Hg3Te2I2 (I213)
functional: vdW-DF-cx
remark: without LO-TO splitting
maximum zone-center phonon frequency (no LO-TO splitting): 176 cm-1

K2AuCuSe2 (C2/m)
functional: DFT-LDA
atomic volume: 29 A^3/atom

Ta$_{3}$Mo$_{4}$ (R3m)
functional: MACE-MPA-0 (machine-learned potential)
enthalpy of formation: -0.1 eV atom⁻¹

Sr$_{2}$Cu$_{2}$Ga (Immm)
functional: HSE06 hybrid DFT
near-Fermi-level density of states (DOS, window half-width ≈ 0.2 eV): 0.463 states/eV per atom

tungsten mononitride (Pm$\bar{3}$m)
functional: r2SCAN meta-GGA
atomic volume: 11 A^3/atom
measured: WN (P-6m2): volume 10.23 Å³/atom (diffraction)

Ba4SiGeS4Se4 (Pm), -1.5% uniaxial strain along [010]
functional: r2SCAN meta-GGA
largest Ba–ligand distance in the first coordination shell: 4.091 Å
mean lateral strain ε$_{lat}$: 0.376 %

Heusler HfPd$_{2}$Al (Fm$\bar{3}$m)
functional: PET-OMAD-S (machine-learned potential)
G$_{H}$: 24.01 GPa
VRH Young's modulus: 68.57 GPa
C11: 186.0 GPa
C12: 144.2 GPa
C44: 26.32 GPa
ν (Hill average): 0.428

ReSTe (F$\bar{4}$3m)
functional: r2SCAN meta-GGA
atomic volume: 22 A^3/atom
measured: volume 21.11 Å³/atom (296 K, diffraction)

mercury(II) selenide (R3m)
functional: DFT (PBEsol)
frequency of the lowest Γ-point optical mode (negative values denote imaginary frequencies): 15.68 cm-1

ordered AgGaS$_{1.5}$Te$_{0.5}$ (P3m1), at 1 gigapascals
functional: optB88-vdW
calculated band-gap energy: 0.0 eV

ZnIn$_{2}$TiO$_{6}$ (R3), uniaxial strain ∥ [0001]: -4.5%
functional: WC
calculated E$_{g}$^dir: 2.516 eV

Hf$_{2}$ZrGa$_{3}$ (Cmmm), under biaxial strain of +1.5% in the (001) plane
functional: r2SCAN meta-GGA
remark: without LO-TO splitting
maximum zone-center phonon frequency (no LO-TO splitting): 217 cm-1

Ca$_{2}$Cu$_{3}$ (Immm)
functional: BEEF-vdW
calculated band-gap energy: 0.0 eV

KRbLaYTeS$_{3}$ (Pm)
functional: r2SCAN meta-GGA
theoretical density: 3.857 g/cc
mean nearest-neighbour (NN) spacing: 2.957 Å
unit cell dimension a: 7.412 Å
cell length b: 4.293 Å
unit-cell edge length c: 8.285 Å
∠(a, c) of the conventional cell: 109.8 degrees

KNa$_{2}$P (Pmmn)
functional: r2SCAN+D3(BJ)
remark: doubtful: it includes the strain energy of another functional's geometry
enthalpy of formation: -0.4 eV atom⁻¹

In$_{3}$N$_{2}$P (P3m1)
functional: r2SCAN meta-GGA
atomic volume: 19 A^3/atom